{"formula": "Au2AgZn", "sg": "P4/mmm", "case": "(110) surface, 4.2 Å film", "xc": "r2SCAN", "near-Fermi-level density of states (DOS, window half-width ≈ 0.2 eV) [states/eV per atom]": 0.234}
{"formula": "orthorhombic PbUO4", "sg": "Pbcm", "case": "Li_Pb, 1 of 4 replaced", "xc": "PBEsol", "a-axis length [Å]": 5.475, "b lattice parameter [Å]": 7.888, "unit-cell edge length c [Å]": 8.173, "⟨d⟩ from the doped site to its 3 NNs [Å]": 1.943, "relative variation of the volume per atom [%]": -2.253}
{"formula": "Ru2Al3", "sg": "I4/mmm", "case": "Cd substituting for Ru, 1 in 10", "xc": "PET-MAD-S 1.6 (machine-learned potential)", "substitution energy E_sub [eV]": 2.19}
{"formula": "trigonal Ba2SeH2", "sg": "P-3m1", "xc": "PET-OMat-S (machine-learned potential)", "c44 [GPa]": 20.20, "Hill-averaged Poisson ratio": 0.259, "longitudinal wave velocity of the polycrystalline aggregate [km s⁻¹]": 3.586, "polycrystalline transverse sound velocity [km s⁻¹]": 2.045, "Debye temperature (elastic) [K]": 223.3}
{"formula": "In3Ga2Al3As8", "sg": "P222", "xc": "HISS", "computed max. energy gap near E_F [eV]": 1.720, "computed energy of the lowest unoccupied state relative to the highest occupied state [eV]": 1.720}
{"formula": "trigonal ZrAgKF6", "sg": "P312", "case": "He_i^0, cell size N_atoms = 27", "xc": "LAK", "computed max. energy gap near E_F [eV]": 3.722, "computed energy of the lowest unoccupied state relative to the highest occupied state [eV]": 3.722}
{"formula": "tetragonal IrCeGe3", "sg": "I4mm", "experiment": "ordered moment = 0.62 μB (for Ce, 1.5 K, powder neutron diffraction)", "xc": "PBEsol+SOC", "near-Fermi-level density of states (DOS, window half-width ≈ 0.2 eV) [states/eV per atom]": 1.685, "largest local spin magnetic moment μ_spin [μB]": 0.391, "maximum absolute local orbital moment [μB]": 0.488}
{"formula": "orthorhombic GaTi4C2", "sg": "Cmcm", "case": "V_Ga^0, supercell size: 42 atoms, reference: pure elements", "xc": "PBEsol", "formation energy E_f [eV]": 2.64}
{"formula": "SnO2", "sg": "P-3m1", "experiment": "SnO2 (P42/mnm): electron mass = 0.3 m_e (density-of-states)", "xc": "LDA", "effective mass of electrons [mₑ]": 0.27}
{"formula": "Ti2CF2 MXene", "case": "2D sheet, thickness of 2 layers", "xc": "r2SCAN", "near-Fermi-level density of states (DOS, window half-width ≈ 0.2 eV) [states/eV per atom]": 0.353}
{"formula": "rhombohedral OsLiF6", "sg": "R-3", "case": "(10-10) facet, t_film = 4.6 Å", "xc": "PBEsol+SOC", "magnetization M [Bohr magnetons per atom]": 0.35}
{"formula": "hexagonal Al3Cu2Y", "sg": "P6/mmm", "xc": "r2SCAN", "a-axis length [Å]": 5.314, "unit-cell edge length c [Å]": 4.030}
{"formula": "orthorhombic CuLi4NCl2", "sg": "Immm", "case": "(100) facet, t_film = 3.6 Å", "xc": "r2SCAN+D3(BJ)", "ionization potential (IP) [eV]": 4.58}
{"formula": "double perovskite NiMnIn2O6", "case": "(010) facet, t_film = 5.3 Å", "xc": "HSE06", "surface energy [J/m²]": 1.36}
{"formula": "monoclinic Ag3TeSeS2F", "sg": "Cm", "xc": "SevenNet-0 (machine-learned potential)", "bulk modulus K [GPa]": 25}
{"formula": "monoclinic MnTiO4", "sg": "P2/c", "case": "(001) facet, t_film = 4.9 Å", "xc": "PBEsol", "remark": "not the ground state", "ionization potential (IP) [eV]": 6.28}
{"formula": "hexagonal In3RuY2", "sg": "P63/mmc", "case": "(10-10) facet, t_film = 5.0 Å", "xc": "HSE06", "work function Φ [eV]": 3.38}
{"formula": "tetragonal Ta2Si", "sg": "I4/mcm", "case": "Pb_Ta, 1 of 16 replaced", "xc": "r2SCAN", "near-Fermi-level density of states (DOS, window half-width ≈ 0.4 eV) [states/eV per atom]": 0.533}
{"formula": "InBiS", "sg": "C2/m", "xc": "PET-OMat-S+D3(BJ) (machine-learned potential)", "average volume per atom [Å³ per atom]": 28.7}
{"formula": "AlIrLa", "case": "film, in (010) orientation,, approximately 8 Å thick, indexed in the ordered unit cell, with Ga on the outermost Al sites", "xc": "MS0", "near-Fermi-level density of states (DOS, window half-width ≈ 0.2 eV) [states/eV per atom]": 0.703}
{"formula": "monoclinic BaAs3", "sg": "P21/c", "case": "(100) facet, t_film = 12.9 Å", "xc": "HSE06", "computed energy gap [eV]": 1.70}
{"formula": "hexagonal CoTa", "sg": "P63/mmc", "xc": "r2SCAN", "near-Fermi-level density of states (DOS, window half-width ≈ 0.4 eV) [states/eV per atom]": 1.107}
{"formula": "rhombohedral SnGeO3", "sg": "R-3", "case": "2D sheet, thickness 1 layer", "xc": "LDA", "CBM depth below vacuum [eV]": 2.12}
{"formula": "Bi2PdLa", "case": "film, in (101) orientation,, approximately 8 Å thick, indexed in the ordered unit cell, with Pb on the outermost Bi sites", "xc": "LDA", "near-Fermi-level density of states (DOS, window half-width ≈ 0.2 eV) [states/eV per atom]": 0.507}
{"formula": "tetragonal CuAuPt4", "sg": "P4/mmm", "case": "(110) facet, t_film = 7.8 Å", "xc": "r2SCAN+SOC", "work function Φ [eV]": 5.45}
{"formula": "tetragonal Ga7P2As5", "sg": "I-4m2", "case": "Bi_As (site 3 of 3), 1 of 10 replaced", "xc": "LDA", "remark": "doubtful: it includes the strain energy of another functional's geometry", "substitution energy E_sub [eV]": 1.13}
{"formula": "tetragonal OsBeSi", "sg": "I4mm", "xc": "SG4", "computed direct band gap [eV]": 1.480}
{"formula": "tetragonal U3Si", "case": "(101) facet, t_film = 4.8 Å", "xc": "HSE06", "remark": "doubtful: it includes the strain energy of another functional's geometry", "surface energy [J/m²]": 1.67}
{"formula": "cubic Al2YLa", "sg": "Fm-3m", "case": "Zn_Al, 1 of 16 replaced", "xc": "PET-OMat-S (machine-learned potential)", "substitution energy E_sub [eV]": 0.02}
{"formula": "tetragonal Ni2Hf2Mg", "sg": "P4/mbm", "xc": "MACE-MPA-0 (machine-learned potential)", "bulk modulus K [GPa]": 118}
{"formula": "monoclinic PdCo13", "sg": "Cm", "case": "V_Co^0 (site 3 of 13), cell size N_atoms = 42", "xc": "r2SCAN", "near-Fermi-level density of states (DOS, window half-width ≈ 0.4 eV) [states/eV per atom]": 0.844, "near-E_F spin polarization [%]": -69.12, "total magnetization of the cell [μB]": 69.96, "largest local spin magnetic moment μ_spin [μB]": 1.979}
{"formula": "FeGe2", "sg": "I4/mcm", "case": "Mn substituting for Fe, 1 in 8", "xc": "r2SCAN+rVV10", "remark": "doubtful: it includes the strain energy of another functional's geometry", "substitution energy E_sub [eV]": -0.24}